DFT results

When MgZnPI (P3m1, trigonal) is calculated with GW (G₀W₀@PBE), the calculated energy band gap is 1.95 eV.
We ran AM05 on ZrV5CN5 (P3m1, trigonal) and found that its calculated energy band gap is 0.00 eV.
We ran PBE+D4 on AgCaAlAs2 (Pmmm, orthorhombic) and found that its calculated energy band gap is 0.00 eV.
When TiPtS2Se2 (Pm, monoclinic) is calculated with HSEsol, the calculated energy band gap is 0.61 eV.
When SnGeO4 (Cmmm, orthorhombic) is calculated with GW (G₀W₀@PBE), the calculated energy band gap is 2.70 eV.
We ran PBEsol on GeTi2O6 (C222) and found that its calculated energy band gap is 3.75 eV.
When stishovite (SiO2) is calculated with GW (G₀W₀@PBE), the calculated energy band gap is 7.86 eV. When it is measured, the optical gap is 8.75 eV (single crystal, 290 K, optical absorption threshold).
When HfZrO4 (P-4m2, tetragonal) (shear strain of +1.2% between the [001] and [110] directions) is calculated with PBEsol, the calculated energy band gap is 4.22 eV.
When Cu3NbSe3S (R3m, rhombohedral) (biaxial ε∥ = +1%, (11-20) plane) is calculated with r2SCAN, the calculated energy band gap is 1.55 eV.
When CrMnSi2 (Pmn2_1, orthorhombic) (constrained to the TiMnSi2 lattice) is calculated with r2SCAN, the calculated energy band gap is 0.00 eV.
When Ba2ScNbS6 (Fm-3m, cubic) is calculated with mBJ, the calculated energy band gap is 0.55 eV.
When YAl3N4 (Cmmm, orthorhombic) (biaxial ε∥ = -1.5%, (001) plane) is calculated with GW (G₀W₀@PBE), the calculated energy band gap is 2.55 eV.
When HfSnS2Se2 (P3m1, trigonal) is calculated with GW (G₀W₀@PBE), the calculated energy band gap is 1.30 eV.
We ran HSE06@PBE on a free-standing 2D crystal of Al4N3Cl3 (constrained to the Ga4N3Cl3 lattice) and found that its calculated energy band gap is 4.25 eV.
When GaAlNAs (Pmm2, orthorhombic) (uniaxial strain ε = -1% along [001]) is calculated with PBE+D3(BJ), the calculated energy band gap is 0.00 eV.
We ran PBE0 on AgCuHgI4 (P222) (+2.4% biaxial strain in the (100) plane, other dimensions held) and found that its calculated energy band gap is 1.65 eV.
When theta-Al2O3 (uniaxial strain ε = +4.5% along [010]) is calculated with PBE0@PBE, the calculated energy band gap is 6.74 eV. Measurements on unstrained Al2O3 (θ, C2/m) find a band gap of 7.4 eV.
When TiSnTe4 (P2/m) (-1% uniaxial strain along [010]) is calculated with LDA (VWN), the calculated energy band gap is 0.00 eV.
When CoNi2Al6 (P-3m1, trigonal) is calculated with TPSS, the calculated energy band gap is 0.00 eV.
We ran HSE06 on BaAg2SnS4 (I222, orthorhombic) and found that its calculated energy band gap is 1.10 eV. In the lab, BaAg2SnS4 (I222) shows a band gap of 1.77 eV (orthorhombic, single crystal).
We ran PBE on Al5PAs4 (I-4, tetragonal) ((001) biaxial strain, ε∥ = -4.5%, ε⊥ = 0) and found that its calculated energy band gap is 1.31 eV.
We ran HSE06@PBE on SrSnZr2O6 (Pmm2, orthorhombic) and found that its calculated energy band gap is 4.21 eV.
We ran TPSS on CsBaSb4 (Pm) (+1% biaxial strain in the (100) plane) and found that its calculated energy band gap is 0.00 eV.
When Rh2CoPtAl4 (P4/mmm) is calculated with r2SCAN, the calculated energy band gap is 0.00 eV.
When PbHfO3 (Pm-3m, cubic) (constrained to the PbTiO3 lattice) is calculated with LDA, the calculated energy band gap is 2.38 eV. Experimentally, unstrained PbHfO3 (perovskite, Pbam) has a band gap of 3.4 eV (optical measurement).
When CaMnSe2 (I4_1/amd, tetragonal) is calculated with BLYP, the calculated energy band gap is 0.80 eV.
We ran PBE on GeO2 (Pa-3) (at 6 GPa) and found that its calculated energy band gap is 1.45 eV. In experiments on GeO2 (rutile, P42/mnm) at ambient pressure, the band gap is 4.68 eV (10 K, optical absorption).
When defect chalcopyrite HgGa2Te4 is calculated with HSE06@PBE, the calculated energy band gap is 1.38 eV.
We ran PBEsol on NaBaZrBiO6 (F-43m) (+0.5% biaxial strain in the (001) plane) and found that its calculated energy band gap is 1.35 eV.
We ran LDA on MoW3S8 (R3m) and found that its calculated energy band gap is 0.79 eV. Experimentally, Mo0.25W0.75S2 (R3m) has a band gap of 2.27 eV (nanostructure, 1 layer, 295 K, scanning tunnelling spectroscopy).
We ran PBEsol on HfTiZr2O8 (I-42m, tetragonal) ((001) biaxial strain, ε∥ = +2.25%, ε⊥ = 0) and found that its calculated energy band gap is 3.36 eV.
When Hf2Nb2VC5 (R3m, rhombohedral) (pressure: 1.5 GPa) is calculated with PBE, the calculated energy band gap is 0.00 eV.